Calculated properties

crystal & symmetry & case & experiment & method & remark & highest Γ-point phonon frequency [cm-1] \\
\hline
Co1 Cr1 Fe4 & F-43m & - & - & PET-OMat-S (machine-learned potential) & without LO-TO splitting & 415 \\
Ta2PtAl3 & R-3m & - & - & r2SCAN & without LO-TO splitting & 552 \\
Ag2 B1 In1 Se4 & I-4 & - & - & PBEsol & without LO-TO splitting & 536 \\
MgSc2SeSTe2 & P1 & on the lattice of MgIn2SeSTe2 & - & PBEsol & without LO-TO splitting & 335 \\
Cu2 S2 Sc2 Se1 Te1 & Cm & - & - & PBEsol & without LO-TO splitting & 311 \\
Ag4 Ca1 Mg2 Sr5 & I4/mmm & - & - & SevenNet-l3i5 (machine-learned potential) & without LO-TO splitting & 146 \\
mercury selenogallate & P-42m & - & - & PET-OMat-S (machine-learned potential) & without LO-TO splitting & 249 \\
Cu2 Ga1 In1 Se2 Te2 & C2 & +1.5% (001) biaxial strain & - & PBEsol & without LO-TO splitting & 204 \\
Be2 Ge1 P4 Sn1 & I-4 & - & - & r2SCAN & without LO-TO splitting & 595 \\
Mg1 Ni2 Ta1 & P4/mmm & - & - & PBEsol & without LO-TO splitting & 274 \\
3R-LaCuO2 & - & uniaxial strain ε = +1% along [11-20] & unstrained LaCuO2 (3-layer polytype, R-3m): highest zone-centre phonon = 652 cm⁻¹ (powder, Raman) & HSE06 & without LO-TO splitting & 642 \\
N6 Nb1 Ta1 Zn4 & C2 & - & - & r2SCAN & without LO-TO splitting & 786 \\
K1 Se8 & I4/mmm & - & - & MACE-MPA-0 (machine-learned potential) & without LO-TO splitting & 345 \\
Pd1 Pt1 Sn6 Sr2 & Amm2 & - & - & PBEsol & without LO-TO splitting & 202 \\
Ag1 Cu1 Ti4 & P4/mmm & - & - & PBEsol & without LO-TO splitting & 297 \\
Pd8 Te1 & I4/mmm & uniaxial strain ε = -1% along [001] & - & PET-OMat-S (machine-learned potential) & without LO-TO splitting & 178 \\
As2 Cd1 Cu2 Sr1 & P-3m1 & - & - & PBEsol & without LO-TO splitting & 196 \\
Co1 Rh1 Ta1 & C2/m & -1.5% (001) biaxial strain & - & PET-OMat-S (machine-learned potential) & without LO-TO splitting & 238 \\
ZrSiO4 & I-4m2 & - & ZrSiO4 (zircon, tetragonal, I41/amd): highest zone-centre phonon = 1008 cm⁻¹ (Raman spectroscopy) & PBEsol & without LO-TO splitting & 1049 \\
Al1 Au1 S2 & P2/c & - & - & N12 & without LO-TO splitting & 442 \\
titanium(IV) oxide & R3m & at the lattice parameters of MoO2 & unstrained TiO2 (P42/mnm): highest zone-centre phonon = 828 cm⁻¹ (300 K, polarised Raman) & LDA & without LO-TO splitting & 748 \\
Ir1 Ni1 Pt2 Ta2 Zn2 & C222 & - & - & HSE06 & without LO-TO splitting & 225 \\
silver indium ditelluride & R3m & - & AgInTe2 (I-42d): highest zone-centre phonon = 168 cm⁻¹ (far-infrared reflectivity) & HSE06 & without LO-TO splitting & 194 \\
Al1 B2 Lu1 O6 & R-3 & - & - & PET-OMAD-S (machine-learned potential) & without LO-TO splitting & 1230 \\
Ag3 As1 Se4 & P-43m & under biaxial strain of -2.4% in the (111) plane, other dimensions fixed & - & PET-OMAD-S (machine-learned potential) & without LO-TO splitting & 245 \\
ordered Zr0.5Ti1.5N & Amm2 & - & - & PBEsol & without LO-TO splitting & 621 \\
C2 Ge1 Sc6 Si1 & Fm-3m & - & - & SevenNet-0 (machine-learned potential) & without LO-TO splitting & 569 \\
Ag1 Mg4 Rh1 & P4/mmm & at 1.5 GPa & - & HSE06 & without LO-TO splitting & 347 \\
Mg4RhPd2Au & R-3m & -2% uniaxial strain along [0001] & - & PET-MAD-S 1.6 (machine-learned potential) & without LO-TO splitting & 314 \\
Pb3 Si5 & I-42m & at the lattice parameters of Sn3Si5 & - & PBEsol & without LO-TO splitting & 475 \\
A15 Mo3Ir & - & uniaxial strain ε = -1% along [111] & - & HSE12 & without LO-TO splitting & 230 \\
Zr4PdAu & P4/mmm & - & - & BEEF-vdW & without LO-TO splitting & 215 \\